Simulation summary

With GGA-PBE, we obtain for orthorhombic iridium nickel germanide IrNiGe₂ (#31) a V/N of 15.0 Å^3/atom. Calculations on rhombohedral intermetallic FeNi (#166) with SevenNet-l3i5 (machine-learned potential) yield a V/N of 11.3 Å^3/atom. Measurements on FeNi (P4/mmm) find a volume of 11.49 Å³/atom (diffraction). Calculations on rhombohedral ordered Hg₀.₄Zn₀.₆S (#160) with GGA-PBEsol yield a V/N of 21.5 Å^3/atom. With LDA, we obtain for hexagonal In₂CO (#187) a V/N of 15.1 Å^3/atom. With SevenNet-0 (machine-learned potential), we obtain for rhombohedral intermetallic FePd (#166) a V/N of 13.8 Å^3/atom. With MACE-MPA-0 (machine-learned potential), we obtain for monoclinic In₂SiGeO₇ (#8) a V/N of 12.9 Å^3/atom. With GGA-PBE, we obtain for Mg2Zn3CdO6 (Cm) a V/N of 13.2 Å^3/atom. With GGA-PBEsol, we obtain for monoclinic niobium vanadium oxide NbVO₅ (#8) a V/N of 13.0 Å^3/atom. Calculations on tetragonal tin hafnium oxide SnHfO₄ (#109) with PET-OMat-S (machine-learned potential) yield a V/N of 12.7 Å^3/atom. With MEAM (force field), we obtain for B2 NiMn (#221) a V/N of 11.7 Å^3/atom. Measurements on NiMn (Pm-3m) find a volume of 13.23 Å³/atom (diffraction). Calculations on CrCo2Si (Fm-3m) with GGA-PBEsol yield a V/N of 10.8 Å^3/atom. With PET-OMat-S (machine-learned potential), we obtain for Zr3N4 (Fd-3m) a V/N of 13.7 Å^3/atom. Measurements on Zr3N4 (I-43d) find a volume of 10.94 Å³/atom (diffraction). Calculations on orthorhombic ordered Sn₀.₇₅Si₀.₂₅O₂ (#47) with MACE-MPA-0+D3(BJ) (machine-learned potential) yield a V/N of 11.3 Å^3/atom. Calculations on TiTaSi2 (Immm) with PET-OMat-S (machine-learned potential) yield a V/N of 15.3 Å^3/atom. Calculations on Pd5Au3 (I4/mmm) with GGA-PBEsol yield a V/N of 15.4 Å^3/atom. With PET-OMat-S (machine-learned potential), we obtain for monoclinic intermetallic FeCo₄ (#12) a V/N of 11.0 Å^3/atom.